Computed values

MoWS$_2$Se$_2$ [P-3m1], substitutional Nb impurity at the W site (Nb$_\text{W}$), substituted fraction x = 1/6 by PBE+D3(BJ) (remark: doubtful) → total spin moment per cell 0.326 μ_B, maximum site-projected spin moment 0.061 μ_B
(100) Ga$_2$Zr$_3$ surface [P4/mbm], 3.6 Å thick layer by r2SCAN meta-GGA (remark: doubtful: it includes the strain energy of another functional's geometry) → surface energy γ 2.17 J/m2
Ni2Si [Pnma] by DFT (PBEsol) → mean density of states in a window of roughly ±0.4 eV centred on E$_F$ 0.413 states/eV per atom
beta-GaSe [P63/mmc], sheet, 1 layer by HSE06@PBE → calculated E$_g$ (direct) 2.962 eV [lab value: bulk GaSe (P63/mmc): smallest direct gap = 1.97 eV (powder, diffuse reflectance)]
Hf$_2$CN [R-3m], neutral vacancy on the N sublattice (V$_\text{N}$), supercell size: 28 atoms by DFT (PBEsol) → mean density of states in a window of roughly ±0.4 eV centred on E$_F$ 0.218 states/eV per atom
shcherbinaite (vanadium pentoxide), (010) face, 17.4 Å thick layer by r2SCAN meta-GGA → calculated electronic band gap 1.24 eV [lab value: bulk V2O5 (orthorhombic, Pmmn): band gap = 2.24 eV (semiconducting state, below transition temperature)]
(110) rock-salt rubidium bromide surface [Fm-3m], 9.7 Å thick layer by DFT (PBEsol) → mean nearest-neighbour distance 3.327 Å, slab thickness d between the centres of the outermost atoms 7.171 Å, shortest nearest-neighbor distance 3.317 Å
zinc metatitanate (ZnTiO$_3$) [Pna2$_1$], (010) face, 10.2 Å thick layer by r2SCAN meta-GGA → surface energy γ 1.32 J/m2
Ru3IrO8 [P2/m] by revPBE → mean density of states in a window of roughly ±0.4 eV centred on E$_F$ 0.544 states/eV per atom
Mg3SSeTe [P3m1], (11-20) surface, 4.2 Å film by DFT (PBEsol) → surface energy γ 0.37 J/m2
Mg$_2$Sr$_4$P$_3$Cl$_3$ [C2/m] by r2SCAN meta-GGA (remark: doubtful: the gap is so narrow that the bands may be inverted) → directionally averaged hole effective mass (harmonic mean) 0.708 m0
(11-20) wurtzite boron nitride surface, 6.4 Å thick layer by GLLB-SC → calculated electronic band gap 6.37 eV [lab value: bulk BN (hexagonal, P63/mmc): band gap = 5.97 eV (single crystal)]